formula  symmetry  theory  remark  result  experimental value
BaCa2Cu2Ge2  R-3m  HSE  -  theoretical band gap 0.00 eV  -
Ho5In3  I4/mcm, no. 140  r²SCAN  -  Ho 5d orbital occupancy per atom 2.0; normalized first moment of the occupied Ho 5d projected density of states about E_F -1.49 eV; In 5s orbital occupancy per atom 1.1; normalized first moment of the occupied In 5s projected density of states about E_F -5.67 eV; In 5p orbital occupancy per atom 2.6; normalized first moment of the occupied In 5p projected density of states about E_F -1.67 eV  -
Ca3Pt4Ga4  I-43m, no. 217  r²SCAN  metallic, and in good metals electrons carry most of the heat  Pugh's ratio B/G 3.22; speed of sound (longitudinal) 4.13 km/s; transverse wave speed c_T 1.93 km/s; mean sound speed 2.18 km/s; θ_D 236 K; minimum lattice contribution to the thermal conductivity 0.59 W/m·K  -
ZnGeN2  P21/c  r²SCAN  -  average volume per atom 11.9 Å³ per atom  ZnGeN2 (Pna21): volume 11.40 Å³/atom (diffraction)
YCr4Fe8  I4/mmm, no. 139  r²SCAN  -  plasma frequency 2.41 eV; rms Fermi velocity ⟨v_F²⟩^(1/2) 1.95 ×10⁵ m/s; resistivity–mean free path product (ρλ) 18.4 ×10⁻¹⁶ Ω m²; minimum plasma frequency 2.27 eV; ħω_p (max) 2.65 eV; best-axis ρλ 16.2 ×10⁻¹⁶ Ω m²  -
VNiRhGa  F-43m, no. 216  r²SCAN  -  on-site magnetic moment m_V 1.39 μ_B; on-site magnetic moment m_Ni 0.71 μ_B; on-site magnetic moment m_Rh 0.13 μ_B  -
CuMnIO6  P4_2nm, no. 102  r²SCAN  -  m_e* 3.40 m_e  -
rock-salt LaTe  -  r2SCAN+rVV10  -  La 5d orbital occupancy per atom 2.2; La 4f orbital occupancy per atom 0.2; normalized first moment of the occupied La 4f projected density of states about E_F -1.90 eV; Te 5s orbital occupancy per atom 1.6; normalized first moment of the occupied Te 5s projected density of states about E_F -12.26 eV; Te 5p orbital occupancy per atom 4.4  -
Sc6SiAs2Te3  C2/m, no. 12  r²SCAN  -  average volume per atom 23.0 Å³ per atom  -
Rb2PbPuS4  P2/m, no. 10  r2SCAN+rVV10  -  formation energy -1.46 eV atom⁻¹  -
C8H17ClF2N3O2P  P-1, no. 2  r²SCAN  -  r2SCAN E_g w/o SOC 4.17 eV  -
Sc2ZrSn  P4/mmm, no. 123  r²SCAN  -  average imaginary part of the interband relative permittivity (800–2500 nm) 34  -